A neutral native Te interstitial in monoclinic Be₅Zn₅S₈Te₂ (Cm) (40-atom cell, chemical potentials of the pure elements) was studied in HSE, where its defect formation energy equals 4.33 eV.

Within SevenNet-0 (machine-learned potential), orthorhombic Gd₃Ni₃Al₂Ga (Amm2) is found to have a volume of 18.5 Å3/atom.

In replacing Ga (site 3 of 7) in trigonal Ga₇AlTe₂Se₆ (P3m1) (substitution level 1/28) was studied in HSE06+D3(BJ), where its theoretical widest gap in the density of states around E_F equals 1.308 eV and its theoretical HOMO-LUMO gap equals 1.308 eV.

Within r²SCAN, the (10-10) surface of Po (R-3m) (6.9 Å film) (remark: doubtful) is found to have a specific surface energy of 0.22 J m⁻².

Within HSE, a (112̄0) slab of trigonal PbMn₂Cl₆ (P3̄1m) (9.7 Å thick) is found to have a specific surface energy of 0.19 J m⁻².

A (010) slab of orthorhombic V₃W₃Cr₂ (Immm) (8.5 Å thick) was studied in GAM, where its work function φ equals 4.61 eV.

A (112̄0) slab of trigonal Li₆NCl₃ (P3̄m1) (5.4 Å thick) was studied in HSE12, where its electron affinity χ equals 1.22 eV.

Within PET-OMat-S (machine-learned potential), In replacing Ag in tetragonal Pd₅AgP (P4/mmm) (substitution level 1/4) is found to have an energy of substitution of -1.77 eV.

Within r²SCAN, tetragonal Mg₂Hf₂Zr (I4/mmm) is found to have a D(E) averaged from about 0.4 eV below to about 0.4 eV above E_F of 0.699 states/eV per atom.

Within HSE, the neutral Se vacancy in hexagonal Bi₃Se₃O (P6₃/m) (28-atom cell, chemical potentials of the pure elements) (remark: doubtful: it includes the strain energy of another functional's geometry) is found to have a defect formation energy of 1.25 eV.

Measurements on WRh3 (P63/mmc) find a volume of 14.00 Å³/atom (diffraction). Within r²SCAN, cubic WRh₃ (Pm3̄m) is found to have a volume of 14.1 Å3/atom.

Within DFT-LDA, Pb replacing Sn in chalcopyrite cadmium tin arsenide (substitution level 1/8) (remark: doubtful: it includes the strain energy of another functional's geometry) is found to have an energy of substitution of 0.48 eV.

tetragonal Ti₂Pt₂InBi (I4̄2d) was studied in r²SCAN, where its volume equals 20.5 Å3/atom.

Within HSE, a (010) slab of monoclinic Sr₂HfBiO₆ (P2₁/c) (6.0 Å thick) (remark: doubtful: a missing or small moment may come from starting with too little spin, or none) is found to have a theoretical band gap of 0.00 eV.

Within PET-OMat-S (machine-learned potential), the (11-20) surface of Cr2C (R-3m) (4.1 Å film) is found to have a specific surface energy of 3.08 J m⁻².

Within HSEsol, a (100) slab of tetragonal TiTa₂Ge₂ (P4/mbm) (10.1 Å thick) is found to have a theoretical band gap of 0.00 eV.

Within DFT-LDA, H replacing O (2-fold site) in rhombohedral Ba₃As₂O₈ (R3̄m) (substitution level 1/16) is found to have a net μ_spin per cell of 1 Bohr magnetons.

monoclinic MgZr₂ (C2/m) was studied in HSE (remark: doubtful: it includes the strain energy of another functional's geometry), where its formation energy equals 0.02 eV/atom.

The neutral Mg vacancy (10-fold site) in monoclinic Mg₉LaSc₂ (C2/m) (36-atom host supercell) was studied in HSE, where its D(E) averaged from about 0.4 eV below to about 0.4 eV above E_F equals 0.694 states/eV per atom.

Ta substituting for Ti in TiPtGa (P63/mmc) (1 in 12) was studied in r²SCAN-L (remark: doubtful: it includes the strain energy of another functional's geometry), where its energy of substitution equals 0.86 eV.

Sb replacing Ge (site 3 of 3) in orthorhombic Ca₂TaPt₃Ge₄ (C222) (substitution level 1/12) was studied in r²SCAN+SOC, where its D(E) averaged from about 0.4 eV below to about 0.4 eV above E_F equals 0.399 states/eV per atom.

Within optB86b-vdW+SOC, a (110) slab of tetragonal IrCo₂Ni₂Al₅ (P4mm) (4.1 Å thick) (remark: doubtful) is found to have a work function φ of 4.89 eV.

Within HSE12, a (112̄0) slab of hexagonal NbRuGe (P6̄m2) (10.6 Å thick) is found to have a work function φ of 4.46 eV.

Within HISS, In3Ga2P4Sb (Cm) is found to have a theoretical band gap of 1.42 eV.